First-principles data

According to a photodiode's simulation (drift-diffusion from r²SCAN+rVV10 and HSE06, with an input set by hand), Na2Si2S5 (Cmcm) (wavelength: 355, thickness: 2000, diameter: 80, bias: 5, gap: HSE06, bands: semilocal, hole mobility: 0.8) (remark: with an input set by hand; for evenly absorbed light, since the calculation absorbs none) has a bandwidth (BW) as a photodiode of 0.12 GHz and a J_sat of 29.2 A/cm².
According to r2SCAN meta-GGA, HoFeRu (#74) has a volume per atom of 17 Å³ per atom.
According to r2SCAN meta-GGA, NaLu2F7 (R-3m) has a calculated E_P at the smallest direct gap of 0.69 eV and a calculated energy of the absorption threshold above the fundamental gap of 0.34 eV.
According to DFT (PBEsol), rock-salt TaC (Fm-3m) has an electrical resistivity due to phonon scattering at 300 K along the least resistive direction of 14.77 μΩ-cm, a resistivity anisotropy ρ_max/ρ_min of 1.00, a resistivity due to phonon scattering at 77 K, calculated with Ziman's formula of 2.20 μΩ-cm, a temperature coefficient of the phonon-limited resistivity at 300 K of 0.400 % per K, an electron momentum relaxation time at 300 K (Drude model) of 4.8 fs and a PBEsol plasma energy of 8.30 eV. Experiment gives it a plasma energy of 7.9 eV (fit to optical phase data).
At the r2SCAN meta-GGA level, InGeO3 (#12) shows a ΔE_f of -1.7 eV/atom.
According to r2SCAN meta-GGA, HfNb3C4 (#221) has a redness minus yellowness (a* − b*) of 3.6.
According to r²SCAN+U, Ni2SiO4 (Pnma) has a ΔE_f of -2.0 eV/atom. As measured, it has a formation enthalpy of -1405.2 kJ/mol (olivine, 298.15 K).
According to r2SCAN meta-GGA, Pb2Ti3O8 (#12) has a ΔE_f of -2.7 eV/atom.
At the r²SCAN with the gap of G0W0@r²SCAN, with independent particles level, orthorhombic Sr2Si (Pnma) (gap: G0W0) shows a largest principal value of the long-wavelength refractive index n_∞ of 3.46 and a WDD single-effective-oscillator energy E_o of 2.6 eV.
According to r2SCAN meta-GGA, Y2Ir9B6 (#166) has a calculated energy gap of 0.0 eV.
At the r2SCAN meta-GGA level, the (211) face of cubic Rb2Te shows a specific surface energy of 0.2 J/m^2.
According to r2SCAN meta-GGA, Ba2CuIrO6 (#87) has a ρ of 7.81 g/cm³, a formation energy with respect to competing phases of 14 meV atom⁻¹ and a cohesive energy of 5.01 eV/atom.
According to Boltzmann equation in the hybrid HSE06, CuNbO3 (C2/m) has an off-diagonal fraction κ_OD/κ_L at 300 K from phonon Boltzmann transport at the HSE06 level of 17.62 %, a κ_ph anisotropy ratio (max/min, 300 K, HSE06-BTE) of 2.52, a smallest eigenvalue of κ_lat (HSE06, phonon BTE, T = 300 K) of 1.70 W/m·K, a mean relative phonon linewidth at 300 K (BTE, HSE06) of 3.96 % and a κ_l,avg (HSE06, T = 300 K) of 2.7 W/m·K.
At the r2SCAN meta-GGA level, the (114) face of La3Pd4Ge4 (#71) shows a work function of 3.6 eV.
According to G0W0@r²SCAN, LaZrPd6 (P4/mmm) has a G0W0 quasiparticle lifetime of electrons 2 eV above the Fermi level of 18.3 fs, a G0W0 electron inelastic mean free path at 2 eV of 3.9 nm, a G0W0 electron inelastic mean free path at 5 eV of 1.4 nm, a τ_h at 2 eV (G₀W₀) of 20.8 fs and a hole IMFP at 2 eV (G0W0) of 5.2 nm.
According to r2SCAN meta-GGA, B-Gd2O3 has a modulus of rigidity (G) of 62 GPa and a Young modulus of 162 GPa. In the lab, Gd2O3 (C2/m) shows a shear modulus of 58.8 GPa (polycrystal, room-temperature moduli extrapolated linearly to zero porosity) and a Young's modulus of 150.3 GPa (polycrystal, room-temperature moduli extrapolated linearly to zero porosity).